Calculated properties

compound & symmetry & system & functional & result & experimental value \\
\hline
CoPdMnNi & R-3m & 2/2 superlattice & DFT-r2SCAN & theoretical energy band gap 0.0 eV & - \\
FeCo4Pt & Amm2 & - & EAM (force field) & modulus of rigidity (Hill average) 50.69 GPa; VRH-averaged elastic modulus E 138.8 GPa; Poisson's ratio (Voigt–Reuss–Hill average) 0.369; longitudinal wave speed cL in a polycrystal 4.585 km s⁻¹; speed of sound (shear waves, polycrystal) 2.090 km s⁻¹; Debye characteristic temperature from elastic data 309.8 K & - \\
HfZrNi2Au2Al2 & P-3m1 & 2/2 superlattice & DFT-PBEsol & heat of formation -0.6 eV per atom & - \\
Ni3Si & Pm-3m & - & RPA@r2SCAN & heat of formation -0.4 eV per atom & formation enthalpy -35.5 kcal/mol (β', cubic) \\
Ba2ZrTiO6 & P4mm & 1/1 superlattice & r2SCAN0 & theoretical energy band gap 5.1 eV & Ba2ZrTiO6 (alloy, Pm-3m): band gap 3.3 eV (diffuse reflectance) \\
Ba2PtCu & R3m & - & PET-OMat-S (machine-learned potential) & atomic volume 38 Å3/atom & - \\
Mn2Ga2Se5 & - & nanosheet, 2L, θ = 180°, Se aligned over a deeper Se atom & BEEF-vdW & magnetization M 1.1 Bohr magnetons per atom & - \\
Co4Fe2AlGa & P4/mmm & 1/1 superlattice & PBEsol+DMFT & largest screened d-shell local moment in the paramagnetic phase 2.575 Bohr magnetons; largest instantaneous d-electron local moment 2.781 Bohr magnetons & - \\